Calculated properties

PBEsol+D3 predicts that MgLi2SiS4 (Aem2) has an average volume per atom of 19.6 A^3/atom.

r2SCAN gives SrCr4Se8 (R-3m) (spins ferromagnetic) an electronic DOS in a window of about ±0.4 eV centered on the Fermi energy of 0.398 states/eV per atom, a spin polarization P close to the Fermi level of 65.63 % and a largest on-site spin moment of 3.041 μ_B.

GW (G0W0@HSE06) gives the barium calcium zirconium oxide BaCaZr2O6 (P4/mmm) a calculated direct band gap of 5.440 eV.

r2SCAN gives Mg2HgZnS4 (I-42m) (+1.5% shear strain between [100] and [001]) a calculated electronic band gap of 2.17 eV.

LDA gives Cu2RhAl3 (P4/mmm) (remark: doubtful: it includes the strain energy of another functional's geometry) an E_form of -0.50 eV atom⁻¹.

r2SCAN+D4 predicts that As2SSe2 (C2/m) (at 1 GPa) has a hole effective mass (harmonic mean over directions) of 0.436 mₑ and an optical transition energy (median) of 3.010 eV.

MVS gives PdIn2F5 (P4/mmm) a RI at 193 nm of 0.966 and an extinction coefficient at 193 nm of 1.317.

In the lab, Mg2PN3 (Cmc21) shows a = 9.759, b = 5.635, c = 4.743 Å (diffraction, on the paper's own axes). HSE06 gives Mg2PN3 (Cmc21) an a of 9.701 Å, a b-axis lattice constant of 5.641 Å, a c of 4.693 Å, a mass per unit volume of 3.145 g/cc, a mean nearest-neighbour (NN) spacing of 1.774 Å and a min. Mg–1NN distance of 2.069 Å.

HSE06 predicts that Hf2Co2Au (P4/mbm) has an average volume per atom of 15.7 A^3/atom.

r2SCAN predicts that Ta6Pd7 (R-3m) has an average volume per atom of 16.2 A^3/atom.

LDA gives Hf4SnS3Se7 (P3m1) (remark: doubtful: it includes the strain energy of another functional's geometry) an E_form of -1.21 eV atom⁻¹.

HSE06 predicts that intermetallic Sr2CoAuIn4 (Amm2) has an average volume per atom of 24.8 A^3/atom.

PBEsol predicts that Bi5GeS4 (I4/m) has an electronic DOS in a window of about ±0.2 eV centered on the Fermi energy of 0.619 states/eV per atom.

HSE06+D3 gives C16H4Cl4N4 (P-1) (at 1.5 GPa) a calculated direct band gap of 2.342 eV.

In the lab, unstrained YRu3B2 (P6/mmm) shows a band gap of 0 eV (a metal, no gap). LDA predicts that the yttrium ruthenium boride YRu3B2 (P6/mmm) (at the lattice parameters of URu3B2) has a calculated electronic band gap of 0.00 eV.

EV93 gives the sodium terbium selenide NaTbSe2 (R-3m) (under biaxial strain of -1.5% in the (11-20) plane) a net magnetization of 1.50 μ_B/atom.